{"compound": "Bi2 O2 Se1", "space_group": "I4/mmm, no. 139", "method": "PBE+D3", "V/N [Å^3/atom]": 19.1, "measured": "volume 18.49 Å³/atom (diffraction)"}
{"compound": "Mn3Ir", "space_group": "P63/mmc", "system": "(0001) surface, 6.0 Å film", "method": "PBEsol", "remark": "doubtful", "γ_surf [J m-2]": 3.23}
{"compound": "Ge1 Si1 Ti2(010) surface", "space_group": "Cmmm, no. 65", "system": "4.3 Å film", "method": "MACE-MPA-0 (machine-learned potential)", "γ_surf [J m-2]": 1.06}
{"compound": "La1 Ru3 Si2", "space_group": "P6/mmm, no. 191", "method": "r2SCAN", "remark": "doubtful: it relaxed to a cell whose proportions differ from the given one's by over 8%", "DOS within ~0.4 eV of EF [states/eV per atom]": 0.402}
{"compound": "GaAl3Sb4", "space_group": "R3m", "system": "(11-20) surface, 6.6 Å film", "method": "PBE", "remark": "doubtful: the gap is so narrow that the bands may be crossed or inverted", "calculated smallest direct gap [eV]": 0.254}
{"compound": "Ca2 Mg1 Pd1 Pt1(100) surface", "space_group": "Imm2, no. 44", "system": "6.5 Å film", "method": "SevenNet-l3i5 (machine-learned potential)", "γ_surf [J m-2]": 0.77}
{"compound": "O2 Zr1", "space_group": "Ccce, no. 68", "system": "fluorine substituting for oxygen, under -3.6% of biaxial strain in the (110) plane, 1 in 16", "method": "PBE", "length of lattice vector a [Å]": 4.939, "unit-cell parameter b [Å]": 5.219, "c [Å]": 5.090, "average distance from the impurity site to the 10 nearest atoms [Å]": 2.420, "change in average atomic volume [%]": 0.849}
{"compound": "Hf1 O2", "space_group": "P-3m1, no. 164", "system": "neutral hafnium self-interstitial, 27-atom cell, O-rich", "method": "PBE+D3(BJ)", "energy of formation [eV]": 10.82}
{"compound": "Co1 F3(10-10) surface", "space_group": "R-3c, no. 167", "system": "5.9 Å film", "method": "PBE", "remark": "not the ground state", "maximum local spin moment [μB]": 2.850}
{"compound": "Ga2AlAs3", "space_group": "Imm2", "system": "(010) surface, 12.1 Å film", "method": "PBEsol", "conduction band minimum below the vacuum level [eV]": 4.28}
{"compound": "Ag1 I4 In1", "space_group": "P2/m, no. 10", "system": "two-dimensional crystal, 1 layer", "method": "PBE+D3", "IP [eV]": 5.57}
{"compound": "Ge1 Sn1(0001) surface", "space_group": "P-6m2, no. 187", "system": "14.1 Å film, hydrogen-capped", "method": "PBE", "DOS within ~0.2 eV of EF [states/eV per atom]": 0.021}
{"compound": "InGa2As2Sb", "space_group": "P3m1", "system": "(11-20) surface, 4.3 Å film", "method": "r2SCAN", "γ_surf [J m-2]": 0.37}
{"compound": "La1 O8 Si2 Ta1", "space_group": "I-4m2, no. 119", "method": "optB88-vdW", "calculated widest DOS gap near the Fermi level EF [eV]": 3.025, "calculated energy gap between occupied and unoccupied states [eV]": 3.025}
{"compound": "SnSi3C2Ge2", "space_group": "Pmm2", "system": "Sb substituting for Ge (2-fold site), under +3% of biaxial strain in the (001) plane (on the ordered crystal's own axes), 1 in 8", "method": "optB88-vdW", "DOS within ~0.4 eV of EF [states/eV per atom]": 0.226}
{"compound": "Hf1 In2 Zr1(010) surface", "space_group": "P21/m, no. 11", "system": "8.2 Å film", "method": "LDA", "DOS within ~0.2 eV of EF [states/eV per atom]": 0.966}